Calculated properties

PBEsol run on MgHgCdS3 (space group P3m1, trigonal) finished: hole eff. mass (directional harmonic avg.) = 0.323 mₑ
HSE06 run on cubic antiperovskite Ca3GeO (space group Pm-3m, cubic), at 2 GPa finished: V/N = 20 Å3/atom; vs measured: Ca3GeO (Pm-3m) at ambient pressure: volume = 21.14 Å³/atom (diffraction)
optB86b-vdW run on In2AsAl2P5 (space group I-4m2, tetragonal) finished: average DOS within approximately ±0.2 eV of the Fermi level = 0.104 states/eV per atom
SevenNet-l3i5 (machine-learned potential) run on KPrS2 (space group R-3m), +1.6% biaxial strain in the (0001) plane finished: V/N = 29 Å3/atom; vs measured: unstrained KPrS2 (R-3m): volume = 27.77 Å³/atom (302 K, diffraction)
HSE06 run on In5AgSeS7 (space group R3m, rhombohedral) finished: E_form = -0.6 eV atom⁻¹
LDA run on MgCrFe2B4 (space group Pmmm, orthorhombic) finished: magnetic moment per atom = 0.2 μB per atom
PBEsol run on zincblende copper(I) bromide finished: V/N = 22 Å3/atom; vs measured: volume = 23.03 Å³/atom (diffraction)
SevenNet-l3i5 (machine-learned potential) run on Mo4Cr3WMn4Si4 (space group P-43m, cubic) finished: min. optical phonon freq. at Γ (imag. as negative) = 54.05 cm^-1
r2SCAN run on Ca4Mg2As2BiSb (space group Cm, monoclinic) finished: lattice parameter a = 16.59 angstrom, unit cell dimension b = 4.430 angstrom, lattice constant c = 7.728 angstrom, crystal density = 4.031 g/cm^3, mean nearest-neighbour distance = 2.828 angstrom, conventional-cell β = 90.23 deg
LDA run on HfZrTaS6, sheet finished: E_vac − EF = 5.5 eV
PBEsol run on Ni6SiGe (space group P4/mmm, tetragonal), +1% uniaxial strain along [100] finished: V/N = 11 Å3/atom
PBEsol run on La2Ga4Si4ON (space group P4/mmm, tetragonal) finished: E_form = -0.5 eV atom⁻¹
PBE0-1/3 run on Ag2CdSiSeTe3 (space group Aem2, orthorhombic), Cm order with 42% unlike pairs finished: calculated band gap = 2.2 eV
HSE06 run on CdHg4SeTe4 (space group Imm2) finished: V/N = 34 Å3/atom
r2SCAN run on Cu2ZnSiTe4 (space group P1, triclinic) finished: calculated band gap = 0.4 eV; vs measured: Cu2ZnSiTe4 (stannite, I-42m): band gap = 1.47 eV (300 K, direct)
LDA run on BaBiPO6 (space group P312, trigonal) finished: c33 = 123.3 GPa, c44 = 41.34 GPa, νH = 0.329, longitudinal sound velocity vl (polycrystalline) = 5.176 km/s, transverse sound velocity vt of the polycrystalline aggregate = 2.613 km/s, Debye temperature ΘD from the average sound velocity = 358.7 K
AM05 run on hexagonal niobium diboride, +1.5% shear strain between [11-20] and [0001] finished: average DOS within approximately ±0.2 eV of the Fermi level = 0.352 states/eV per atom, average electron speed at the Fermi level = 8.070 10⁵ m/s
r2SCAN+D3(BJ) run on C20H14N2O8 (space group P-1), at 8 GPa (remark: doubtful: two programs disagree under rVV10) finished: shortest O–neighbor distance in the first coordination shell = 1.047 angstrom
r2SCAN run on AgCd (space group Pm-3m), +1.5% biaxial strain in the (001) plane finished: calculated band gap = 0.0 eV; vs measured: unstrained AgCd (Pm-3m): band gap = 0 eV (metallic, no gap)
HSE03 run on Na2Se5 (space group C2/m), +0.75% shear strain between [001] and [010] finished: optical absorption threshold at 10 per micron = 1.793 eV, R at 589 nm = 39.05 %, RI at 589 nm = 4.147, optical constant k at λ = 589 nm = 0.849, RI at 193 nm = 1.437, optical constant k at λ = 193 nm = 1.192
PET-OMat-S (machine-learned potential) run on Be4FeSi (space group F-43m, cubic) finished: V/N = 8 Å3/atom
PBEsol run on Li2SiO3 (lithium metasilicate) (space group Cmc21, orthorhombic), +2.4% uniaxial strain along [010] finished: longest O–X distance (X = first-shell neighbor) = 1.695 angstrom, average transverse strain = -0.566 %
r2SCAN run on ZrIr6Al (space group P4/mmm), -1% uniaxial strain along [001] finished: average DOS within approximately ±0.2 eV of the Fermi level = 0.780 states/eV per atom, strain energy = 1.012 meV per atom, uniaxial normal stress (compression negative) = -2.246 GPa
PET-OMat-S (machine-learned potential) run on Ga7P6Sb (space group R3m, rhombohedral) finished: V/N = 22 Å3/atom
MACE-MPA-0 (machine-learned potential) run on V6RhPd (space group Pm-3, cubic) finished: V/N = 14 Å3/atom
HSE06 run on L12 TaRh3 finished: average DOS within approximately ±0.2 eV of the Fermi level = 0.316 states/eV per atom, average electron speed at the Fermi level = 7.688 10⁵ m/s
optPBE-vdW run on LuIrAl (space group P-62m) (remark: doubtful: it includes the strain energy of another functional's geometry) finished: E_form = -1.0 eV atom⁻¹
r2SCAN run on DyInCu3Au (space group R3m, rhombohedral) (remark: doubtful: it includes the strain energy of another functional's geometry) finished: E_form = -0.4 eV atom⁻¹
r2SCAN+D3(BJ) run on C14H16N2O6 (space group P-1, triclinic), at 4 GPa finished: min. optical phonon freq. at Γ (imag. as negative) = 81.84 cm^-1
PBEsol run on Cu6SnMoS8 (space group F-43m), at 2 GPa finished: hole eff. mass (directional harmonic avg.) = 0.380 mₑ
HSE06 run on GaAl2N3 (space group Amm2) finished: calculated band gap = 3.7 eV; vs measured: GaAl2N3 (alloy, P63mc): band gap = 4.87 eV (film, optical transmittance and reflectance)
r2SCAN run on As2SeO6 (space group Ccce, orthorhombic) (remark: doubtful: it relaxed to a cell whose proportions differ from the given one's by over 8%) finished: electron effective mass m* = 0.67 mₑ